Computed values

1. CuAl7 in R-3m: LDA density of states N(E) averaged over approximately EF ± 0.2 eV 0.372 states/eV per atom
2. monoclinic La₂Ti₂SiO₉ in C2/m, #12, neutral Si self-interstitial, vs. pure elements, 28 atoms/cell: GGA-PBE (remark: doubtful: it includes the strain energy of another functional's geometry) E_form 3.7 eV
3. hcp ruthenium in P6₃/mmc, #194: WC density of states N(E) averaged over approximately EF ± 0.2 eV 0.808 states/eV per atom, mean carrier speed at the Fermi energy 6.703 10⁵ m/s
4. Ta2O5 in Cmmm, (010) surface, 19.7 Å film: HSE06@PBE theoretical Eg (direct) 3.962 eV [lab value: bulk Ta2O5 (Amm2): band gap = 4.0 eV (powder, diffuse reflectance)]
5. rhombohedral GeSb₂S₂Te₂ in R3m, #160: HSE03 theoretical band gap Eg 0.9 eV
6. tetragonal LaOBiS₂, freestanding sheet, thickness 1 layer: vdW-DF theoretical Eg (direct) 0.953 eV [lab value: bulk LaOBiS2 (tetragonal layered, CeOBiS2 type, P4/nmm): band gap = 1.0 eV (powder, diffuse reflectance)]
7. tetragonal CsAgO in I4/mmm, #139, neutral interstitial H atom, 36 atoms/cell: GGA-PBE max. displacement of host atoms 0.329 Å
8. trigonal Pt₂Ni (0001) in P3̄m1, #164, 12.9 Å thick film: GGA-PBEsol net spin moment 0.5 μB/atom
9. tetragonal MgZnO₂ in P4̄m2, #115, substitutional Au impurity at the Mg site, dopant: Au, 12.5%: GGA-PBE cell spin magnetic moment 0.999 μ_B, maximum atom-resolved spin moment 0.323 μ_B
10. tetragonal hafnium oxide (100) in P4₂/nmc, #137, 9.0 Å thick film: GGA-PBEsol (remark: doubtful: it includes the strain energy of another functional's geometry) γ_surf 1.6 J m⁻²
11. trigonal Al₂GaNP₂ (112̄0) in P3m1, #156, 7.3 Å thick film: MS2 ionization potential (IP) 5.9 eV
12. monoclinic Zr₅CN₄ in C2/m, #12: r²SCAN density of states N(E) averaged over approximately EF ± 0.2 eV 0.292 states/eV per atom
13. monoclinic ZrSn₂S₆ in C2/m, #12, freestanding sheet, 2-layer stack: PBE+D3(BJ) ionization potential (IP) 6.6 eV
14. tetragonal InAlSb₂ in I4̄2d, #122, substitutional Te impurity at the Sb site, 1 of 16 replaced: r²SCAN (remark: doubtful: it includes the strain energy of another functional's geometry) ΔE_sub 0.2 eV
15. VMnB4 in Pmmm, neutral Mn vacancy, 24-atom cell, from the pure elements: GGA-PBEsol (remark: doubtful: it includes the strain energy of another functional's geometry) E_form 1.5 eV
16. CuAl2-type Ta₂Ni, substitutional Mn impurity at the Ni site, 1 of 8 replaced: GGA-PBEsol unit cell dimension a 6.141 Å, c-axis lattice parameter 4.849 Å, ⟨dNN⟩ (dopant site, 10-fold coordination) 2.568 Å, volume change per atom 0.131 %
17. tetragonal YAgTe₂ (100) in P4̄2₁m, #113, 6.9 Å thick film: GGA-PBE CBM depth below vacuum 3.9 eV
18. tetrataenite (NiFe), (101) facet, 10.3 Å thick film: PET-OMat-S (machine-learned potential) γ_surf 2.1 J m⁻²
19. rock salt hafnium carbide in Fm3̄m, #225, substitutional Sc impurity at the Hf site, 1 of 16 replaced: GGA-PBE density of states N(E) averaged over approximately EF ± 0.4 eV 0.154 states/eV per atom
20. A15 Zr₃Sn in Pm3̄n, #223: WC density of states N(E) averaged over approximately EF ± 0.4 eV 1.305 states/eV per atom
21. rhombohedral zinc silicon nitride (112̄0) in R3̄m, #166, 4.3 Å thick film: GGA-PBE (remark: doubtful: the cell's symmetry or starting geometry may have kept it from a lower structure) γ_surf 2.3 J m⁻²
22. alpha-rubidium tetrafluoroaluminate (100) in P4/mbm, #127, 5.2 Å thick film: GGA-PBE CBM depth below vacuum 1.6 eV
23. cubic tin dioxide (001) in Pa3̄, #205, 10.2 Å thick film: LDA (remark: doubtful: it includes the strain energy of another functional's geometry) γ_surf 1.9 J m⁻²
24. monoclinic bismuth arsenide in C2/m, #12: GGA-PBE (remark: doubtful) density of states N(E) averaged over approximately EF ± 0.2 eV 0.094 states/eV per atom